Cs2ScCl5 (P4/mmm) by r²SCAN => mean atomic volume 35.7 Å³/atom
FLaTe (R-3m, rhombohedral) by LDA (VWN) => calculated energy band gap 1.03 eV
Ba2LaRuO6 (P-1) by AM05 (remark: not the ground state) => largest local spin magnetic moment μ_spin 1.940 μ_B; vs measured: ordered moment 1.96 μB (powder, for Ru, neutron diffraction)
Hg2Se3TeZn2 (Cm, monoclinic) by Stillinger-Weber (force field) => mean atomic volume 26.8 Å³/atom
AuAg2Zn (I-4m2) by TM => mean atomic volume 16.1 Å³/atom
AlIrNb6 (Pm-3, cubic) by HSE12 => calculated energy band gap 0.00 eV
Sc2Pd3Sn2 (R3m) by GGA-PBEsol => formation energy -0.90 eV per atom
CaHfSb2 (R3m, rhombohedral), at the lattice parameters of CaTiSb2 by HSE => calculated energy band gap 0.00 eV